HfZr2VN4 [C2/m] was studied in PET-OMat-S (machine-learned potential), where its volume per atom equals 11.3 Å3/atom.
rhombohedral BAlAsSb [R3m, no. 160] was studied in PBEsol, where its conduction-band effective mass equals 0.32 m_0.
monoclinic yttrium niobate [P21, no. 4] (+0.75% uniaxial strain along [001]) was studied in PBEsol, where its calculated min. direct gap equals 2.963 eV. In experiments on unstrained YNbO4 (monoclinic fergusonite, C2/c), the band gap is 4.56 eV (powder, 300 K, diffuse reflectance).
Zn2SSe [R3m] (+2.4% uniaxial strain along [0001]) was studied in PBEsol, where its lowest zone-centre optic mode frequency (negative when imaginary) equals 62.06 cm^-1.
Within PBE, trigonal Zr2Nb4C3 (zirconium niobium carbide) [P-3m1, no. 164] is found to have a volume per atom of 15.1 Å3/atom.
cubic gallium phosphide was studied in GW (G0W0@LDA), where its calculated min. direct gap equals 2.321 eV. In the lab, GaP (F-43m) shows a smallest direct gap of 2.9 eV (sphalerite).
trigonal PbAs2O6 [P-31m, no. 162] was studied in MS2, where its calculated band gap equals 2.24 eV.
WC-type molybdenum phosphide was studied in r2SCAN, where its volume per atom equals 14.4 Å3/atom. In the lab, it shows a volume of 14.35 Å³/atom (diffraction).